crystal	symmetry	system	experiment	functional	remark	result
PbGe2	I41/amd	-	-	DFT-PBEsol	-	elastic constant C$_{33}$ 68.80 GPa; elastic constant C$_{44}$ 31.18 GPa; Poisson's ratio from the Hill-averaged bulk and shear moduli 0.288; longitudinal wave speed c$_L$ in a polycrystal 3.393 km/s; v$_t$ (polycrystal) 1.850 km/s; θ$_D$ from elastic constants 201.0 K
Fe5Rh	C2/m	-	-	PBEsol+DMFT	-	max. long-lived d moment (PM state) 2.274 μB; instantaneous d-shell moment (maximum over sites) 2.615 μB
zinc-blende GaAs	F-43m	+3.6% uniaxial strain along [111]	unstrained GaAs (F-43m): highest zone-centre phonon 269 cm⁻¹ (far-infrared ellipsometry)	SG4	without LO-TO splitting	top zone-centre optical mode 261 cm^-1
antifluorite sodium monoxide	-	-	-	DFT-r2SCAN	-	orientation-averaged phonon thermal conductivity at 300 K 11.11 W/(m K); lattice thermal conductivity (κ$_{xx}$ + κ$_{yy}$ + κ$_{zz}$)/3 at 300 K with one isotope per element 11.11 W/(m K)
InAlB$_2$N$_4$	No. 6	-2.25% uniaxial strain along [001], other dimensions held	-	revPBE0	-	theoretical minimum direct band gap 4.486 eV
TaNb$_3$Au$_6$	No. 38	-	-	DFT-HSE06	-	theoretical E$_{gap}$ 0.0 eV
NaN3	R-3m	started as R-3m	-	DFT-HSE06	-	mean atomic volume 15 Å³ per atom
K$_2$Pt	No. 225	-	-	DFT-r2SCAN	-	formation enthalpy 0.0 eV atom⁻¹